Computed values

r2SCAN, corrected for spin-orbit coupling gives α-As2Te3 (C2/m) an E_form of 0.0 eV per atom. Experimentally, As2Te3 (C2/m) has a formation enthalpy of -9 kcal/mol (298 K).
HSE06 gives Tl6SeI4 (P4/mnc) an E_form of -0.7 eV per atom. In experiments on it, the formation enthalpy is -609.7 kJ/mol, or -0.5745 eV/atom (298 K, EMF).
SCAN gives tetragonal thallium monosulfide (#140) an E_form of -0.3 eV per atom. Experimentally, it has a formation enthalpy of -52.72 kJ/mol (298 K).
HSE06 gives V6O13 (hexavanadium tridecaoxide) (#12) an E_form of -2.5 eV per atom. When it is measured, the formation enthalpy is -4420 kJ/mol (298 K).
PET-OMat (a learned potential that was trained on PBE), at its own relaxed structure and not DFT's gives rhombohedral bismuth selenide an E_form of -0.4 eV per atom. When it is measured, the formation enthalpy is -0.3016 eV/atom (298.15 K).
BLYP gives cerussite (lead carbonate) an E_form of -1.4 eV per atom. Experimentally, it has a formation enthalpy of -699.1 kJ/mol (orthorhombic, 298 K).
r²SCAN gives Ni3Sn-type lanthanum trialuminide (#194) an E_form of -0.5 eV per atom. In the lab, it shows a formation enthalpy of -176 kJ/mol (powder, direct calorimetry).
RPBE gives TiBr2 (titanium dibromide) (#164) (remark: it relaxed far from the starting structure) an E_form of -1.1 eV per atom. Experiment gives TiBr2 (P-3m1) a formation enthalpy of -402 kJ/mol (298 K).
vdW-DF-cx gives C-type lanthanum oxide an E_form of -3.5 eV per atom. When La2O3 (hexagonal, P-3m1) is measured, the formation enthalpy is -428.7 kcal/mol (298.15 K).
GGA-PBE gives calcite-type manganese carbonate an E_form of -1.4 eV per atom. Measurements on it find a formation enthalpy of -889.3 kJ/mol (rhodochrosite, 298 K).
HSEsol predicts that KV2O4(IO3)3 (#46) has an E_form of -1.2 eV per atom.
RPA gives Heusler Ni2TiGa (r²SCAN-relaxed geometry) (remark: from hcp Ti) an E_form of -0.6 eV per atom. When it is measured, the formation enthalpy is -170 kJ/mol (give or take 0.023, by high-temperature direct reaction calorimetry).
LAK gives the rubidium tin bromide RbSn2Br5 (#140) an E_form of -1.2 eV per atom.
optB88-vdW gives alamosite (lead metasilicate) an E_form of -2.3 eV per atom. As measured, PbSiO3 (P2/c) has a formation enthalpy of -1144.9 kJ/mol (alamosite, 298.15 K).
revPBE gives calcite-type vanadium borate an E_form of -2.2 eV per atom.
vdW-DF2 gives CrSi (chromium monosilicide) (#198) an E_form of 0.0 eV per atom. In experiments on it, the formation enthalpy is -15 kcal/mol, or -0.325 eV/atom (298 K).
HSEsol predicts that orthorhombic ZnSb (Pbca) has an E_form of -0.1 eV per atom. As measured, it has a formation enthalpy of -3.5 kcal/mol, or -0.0759 eV/atom (298 K).
HSE06+D3 predicts that the Y-Ni-Al compound YNiAl2 (#63) has an E_form of -0.7 eV per atom.
MS2 predicts that orthorhombic cobalt monophosphide has an E_form of -0.5 eV per atom. When it is measured, the formation enthalpy is -125.6 kJ/mol (298 K, relative to white phosphorus).
LDA predicts that B2 ScAg (Pm-3m) has an E_form of -0.3 eV per atom. As measured, it has a formation enthalpy of -0.272 eV/atom.
LDA predicts that wolframite-type magnesium tungstate has an E_form of -2.8 eV per atom. Experiment gives it a formation enthalpy of -1516 kJ/mol (298 K).
HSE06, corrected for spin-orbit coupling predicts that the lead manganese oxide Pb2MnO4 (#114) has an E_form of -1.3 eV per atom.
revPBE+D3 gives σ-Ta2Al (#136) an E_form of -0.3 eV per atom. When it is measured, the formation enthalpy is -34.2 kJ/mol (298 K, Knudsen effusion mass spectrometry).
GGA-PBE predicts that Heusler Rh2MnSn (#225) has an E_form of -0.4 eV per atom.